α-SnO [P4/nmm, No. 129] by LDA (remark: doubtful: so small a gap may close between the k-points) -> computed electronic band gap 0.02 eV [measured: band gap 0.7 eV (indirect, approximate)]
NbTi<sub>3</sub>Si<sub>4</sub> [Pmmm, No. 47], (001) biaxial strain, ε = -2.4% by PBE -> computed electronic band gap 0.00 eV
Ti<sub>8</sub>CN<sub>3</sub> [C222, No. 21], P = 12 GPa by LDA -> computed electronic band gap 0.00 eV
KLiNb2O6 [C2], +1.6% biaxial strain in the (001) plane by HSE06@PBE -> computed electronic band gap 5.44 eV
TaNbC<sub>2</sub> [P2/m, No. 10] by PBEsol -> computed electronic band gap 0.00 eV
MgSnO2 [P4mm], at 2 GPa by PBE+D3(BJ) -> computed electronic band gap 1.68 eV
AlB<sub>2</sub>N<sub>3</sub> [Cm, No. 8], P = 3 GPa by GW (G0W0 from PBE) -> computed electronic band gap 4.51 eV
10H-ZnS, ε_[0001] = +1.5%, uniaxial by PBE -> computed electronic band gap 1.95 eV [measured: unstrained ZnS (cubic, F-43m): band gap 3.68 eV (298 K)]
Pb<sub>3</sub>Ge<sub>13</sub> [P3m1, No. 156], under +0.75% shear between [1-100] and [0001] by LAK -> computed electronic band gap 0.00 eV
CaSn [Cmcm, No. 63], ε_[001] = +2%, uniaxial by PBE -> computed electronic band gap 0.00 eV
Ti3Nb3Al2C4 [P3m1] by WC -> computed electronic band gap 0.00 eV
polar orthorhombic HfO<sub>2</sub> [Pca2<sub>1</sub>, No. 29], (001) biaxial strain, ε = -2.4% by RPBE -> computed electronic band gap 4.39 eV [measured: unstrained HfO2 (phase not stated): band gap 5.68 eV]
Si4C3Ge [Amm2], +2% uniaxial strain along [001], other dimensions held by PBEsol -> computed electronic band gap 0.00 eV
AlBNSb [Pmm2, No. 25], P = 3 GPa by PBE+D3(BJ) -> computed electronic band gap 0.00 eV
BaZrPb<sub>2</sub>Se<sub>7</sub> [Imma, No. 74], P = 3 GPa by LDA -> computed electronic band gap 0.00 eV
MgCdPI [P3m1, No. 156], (0001) biaxial strain, ε = +0.5% by HSE06 -> computed electronic band gap 1.17 eV
WSi<sub>2</sub> [P6<sub>4</sub>22, No. 181], lattice fixed to that of CrSi<sub>2</sub> by HSE06 -> computed electronic band gap 0.42 eV [measured: WSi2 (hexagonal, P6222): band gap 0.4 eV (film, thermal gap from intrinsic region above 800 K, metastable phase, sheet resistivity vs temperature)]
Ba2SnTiO6 [Fm-3m], -2% biaxial strain in the (001) plane by GLLB-SC -> computed electronic band gap 5.01 eV
CeOTe [F-43m, No. 216] by B3LYP -> computed electronic band gap 1.79 eV
Hf3N4 [Fd-3m] by HSE06@PBE -> computed electronic band gap 2.02 eV [measured: Hf3N4 (I-43d): band gap 2.05 eV (soft X-ray absorption and emission spectroscopy)]
CsAuCuCl<sub>3</sub> [Ama2, No. 40] by PBE -> computed electronic band gap 1.12 eV
Sn<sub>2</sub>Ge<sub>2</sub>SSe<sub>3</sub> [Pm, No. 6], biaxially strained by -3% in the (001) plane, cell otherwise fixed by PBEsol0 -> computed electronic band gap 1.08 eV
Ti<sub>8</sub>Si<sub>7</sub>Ge [P2/m, No. 10], ε_[100] = +2.4%, uniaxial by TPSS -> computed electronic band gap 0.00 eV
TiSiC<sub>2</sub> [P3m1, No. 156] by PBE -> computed electronic band gap 1.09 eV